Compound  Symmetry  System  Method  Remark  Result  expt.
Bi2Cu5B4O14  P-1  -  r2SCAN+U  -  mass density 5.61 g cm⁻³; signed distance to the hull of all other phases (positive above) 13 meV per atom  -
Li3Rh2Sn3  Pn-3m  -  r2SCAN  -  mass density 7.40 g cm⁻³; signed distance to the hull of all other phases (positive above) 14 meV per atom; N(E_F) 0.32 per eV per atom  -
NbAu  Cmme  -  r2SCAN  -  incompressibility 166 GPa  -
TlCu4S3  P4/mmm  -  r2SCAN  -  incompressibility 56 GPa  -
YMn8Ga4  I-4m2  -  r2SCAN  the magnetic order is undecided  maximum local magnetic moment 3.59 Bohr magnetons; saturation magnetization 0.00 T; abs((N_↑ − N_↓)/(N_↑ + N_↓)) at E_F 0.00 %; energy gain of the FM state over the most stable alternative spin configuration -164 meV per magnetic atom  -
BaSiTeO6  P312  -  HSE06  -  calculated minimum direct band gap 5.55 eV  -
magnesium fluosilicate  R-3  -  r2SCAN  -  ΔE_f -3.61 eV/atom  -
AgVCl5  P-1  -  HSE06  the magnetic order is undecided  maximum local magnetic moment 0.94 Bohr magnetons; saturation magnetization 0.06 T  -
titanium nickelide  I4/mmm  -  r2SCAN  -  net magnetic moment μ 0.00 μ_B/atom  -
CaZnGe  P-6m2  -  the RPA on formation and cohesion (on r2SCAN's orbitals)  -  RPA cohesive energy 2.70 eV/atom; ACFDT-RPA formation energy -0.523 eV/atom  -
Sr2NdRuO6  P21/c  (10-1) surface  r2SCAN  -  specific surface energy 1.15 J m⁻²  -
SrCa3O4  Pm-3m  -  r2SCANh  -  volume 14.7 Å³/atom  -
rock-salt SrS  Fm-3m  -  r2SCAN  -  ΔE_f -2.46 eV/atom  formation enthalpy -473 kJ/mol (298 K, thermochemical tables)
wurtzite AlN  P63mc  -  r2SCAN  -  net magnetic moment μ 0.00 μ_B/atom  -
BaRu2O6  P-31m  -  r2SCAN  -  ΔE_f -1.67 eV/atom  -
Mn2Pd5Zn  Pbam  -  r2SCAN  -  maximum local magnetic moment 4.14 Bohr magnetons; saturation magnetization 0.90 T; abs((N_↑ − N_↓)/(N_↑ + N_↓)) at E_F 8 %; energy gain of the FM state over the most stable alternative spin configuration 45 meV per magnetic atom  -